DFT results

- LaAg8Al4 (I4/mmm): DFT-r2SCAN total magnetic moment per atom 0.00 μB per atom
- CuPt-ordered GaAlAs2 (R3m): TASK calculated E_g^dir − E_g (TASK) 0.00 eV
- Na4NiO4 (P-1): r²SCAN+U total magnetic moment per atom 0.22 μB per atom
- TiGaAl2 (P4/mmm, #123), spin-orbit: if heavy: anisotropic Eliashberg theory in r²SCAN anisotropic Eliashberg Tc with the r2SCAN functional (incl. SOC correction, if any) 1.0 K
- chalcopyrite zinc tin phosphide (I-42d, #122), pair: Sn Zn: PET-MAD scaled to r²SCAN, in a cluster expansion on structures that the potential relaxed and DFT didn't order–disorder temperature T_OD from a cluster expansion fitted to ML-potential energies and scaled to DFT 1330 K, complete disordering temperature (MLIP-based cluster expansion, scaled to DFT) 1410 K, degree of antisite disorder at T = 1000 K from an ML-potential cluster expansion rescaled to DFT 0.1 %, DFT-scaled ordering energy (ML potential cluster expansion) 79 meV atom⁻¹
- Tl3PrS3 (R-3): DFT-HSE06 density ρ 6.17 g/cm^3, energy above the lowest-energy combination of other phases 36 meV atom⁻¹
- AgCu6VMo5O24 (P1, #1): r²SCAN+U calculated Kane energy parameter of the lowest vertical band-to-band transition 0.02 eV, calculated optical absorption edge minus bandgap 0.01 eV, Δn at 589 nm 0.103, refractive index at 589 nm 2.43
- L12 LaSn3 (Pm-3m): r²SCAN+rVV10 total magnetic moment per atom 0.00 μB per atom
- NiCd (P4/mmm, #123): DFT-r2SCAN E_f 0.08 eV per atom
- (112)-oriented Na4Sn2Bi5 surface (P2/m, #10): r²SCAN+rVV10 (remark: perhaps lowered by a distortion) surface energy σ 0.31 J m-2
- Y8As3S4 (C2/m): Meep, on r²SCAN polarization extinction ratio (PER) of the wire grid at 248 nm 25.8 dB, wire-grid transmission for the passed polarisation at 248 nm 47 %
- Na2MgIn (F-43m, #216): DFT-r2SCAN E_f -0.13 eV per atom
- post-titanite CaGe2O5: DFT-r2SCAN compression modulus 167 GPa
- orthorhombic erbium manganite: r²SCAN+U (remark: without scattering by spins) r2SCAN+U phonon thermal conductivity in the a direction at 300 K from Boltzmann transport theory 4.54 W/m·K, b-axis κ_L at 300 K from the phonon BTE with r2SCAN+U 5.54 W/m·K, r²SCAN+U Boltzmann transport lattice thermal conductivity κ_lat along [001] at 300 K 5.11 W/m·K, maximum directional κ_L at 300 K from the r2SCAN+U phonon Boltzmann transport equation 5.54 W/m·K, r2SCAN+U BTE mean phonon thermal conductivity at 300 K neglecting phonon-isotope scattering 5.10 W/m·K
- SnGeS4 (P2/m): vdW-DF3-opt2 E_f -0.33 eV per atom
- ordered Mg0.25Zn0.75Se (I-42m, #121): Boltzmann equation in r²SCAN r2SCAN BTE coherent share of κ_lat at 300 K 1.03 %, ratio of maximum to minimum directional lattice thermal conductivity at 300 K from the Boltzmann transport equation with the r2SCAN functional 1.00, smallest eigenvalue of the κ_L tensor at 300 K (r2SCAN-BTE) 12.88 W/m·K, mean relative phonon linewidth at 300 K (BTE, r2SCAN) 0.85 %, average κ_L (r2SCAN, 300 K) 12.9 W/m·K
- Sc6Bi5Te (P-62m): DFT-r2SCAN ω_log (r2SCAN) 18.3 meV, λ_ep⟨(ħω)²⟩ with the r²SCAN functional 58 meV²
- Ac6IrO12 (R-3), (0001) surface: DFT-r2SCAN VBM depth below vacuum 4.67 eV
- half-Heusler TiNiSn (F-43m): r²SCAN+rVV10 r2SCAN phonon thermal conductivity in the a direction at 300 K from Boltzmann transport theory 18.60 W/m·K, BTE-calculated b-direction phonon thermal conductivity κ_ph at 300 K in r2SCAN 18.60 W/m·K, lattice contribution to the c-axis thermal conductivity at 300 K from Boltzmann transport theory at the r2SCAN level 18.60 W/m·K, phonon mean-free-path at a normalised accumulated thermal conductivity of 0.5 at 300 K (Peierls–Boltzmann equation, r²SCAN) 107.2 nm, mean κ_lat at 300 K with no phonon–isotope scattering (r2SCAN phonon BTE) 19.70 W/m·K, proportion of heat-carrying phonon scattering due to four-phonon interactions in an r2SCAN BTE calculation at 300 K 3.0 % [experiment: thermal conductivity = 7 W/(m K) (half-Heusler, 298 K, cast, total), thermal conductivity = 8 W/(m K) (half-Heusler, polycrystal, 298 K, approximate, total, arc melted and annealed, steady state)]
- Zr2MoO6 (P-1, #2): r²SCAN+U (remark: the magnetic order is undecided) total magnetic moment per atom 0.22 μB per atom
- SrTa4O10 (P1, #1): DFT-r2SCAN total magnetic moment per atom 0.00 μB per atom
- MgCd2Te3 (Imm2, #44): DFT-r2SCAN cell volume per atom 34.7 A^3/atom
- arsenic telluride (Pnma, #62): HSE06+D3 calculated minimum direct energy gap 0.66 eV, density ρ 6.53 g/cm^3, energy above the lowest-energy combination of other phases 61 meV atom⁻¹ [experiment: As2Te3 (alpha, monoclinic, C2/m): band gap = 0.46 eV; As2Te3 (monoclinic, C2/m): density = 6.25 g/cm³]
- Zr4C3N (R-3m), (01-18) surface: DFT-r2SCAN surface energy σ 1.66 J m-2
- Sr2CuIrO6 (I4/m): r²SCAN with the gap of HSE06, with independent particles k (film, λ = 193 nm) 1.12, film n at 193 nm 1.70, film thickness required to reach an optical density of 3 at 193 nm 96 nm
- Tl2PdF5 (P4/mmm): DFT-r2SCAN total magnetic moment per atom 0.00 μB per atom
- CuMgAuSiTe4 (I-4, #82): r²SCAN+rVV10 highest principal lattice thermal conductivity (LTC) at 300 K from an r2SCAN phonon BTE calculation 0.63 W/m·K
- InAlN2 (Pna21): r²SCAN+rVV10 compression modulus 177 GPa
- Fe14O15 (P-1, #2): r²SCAN+U elastic shear modulus 68 GPa, Young modulus 179 GPa
- Sr3Ge2O7 (I4/mmm, #139): derived from AMSET without the carriers' screening of phonons (r²SCAN's bands fitted to HSE06's, with spin-orbit coupling), and from the phonons' Boltzmann equation (r²SCAN+rVV10) peak p-type ZT at 600 K with the lattice thermal conductivity scaled from 300 K 0.051
- Y2ZrO5 (C2/c, #15): DFT-HSE06 calculated minimum direct energy gap 4.88 eV
- Cu2Al2TeSe3 (C2), (20-1) surface: DFT-r2SCAN surface energy σ 0.43 J m-2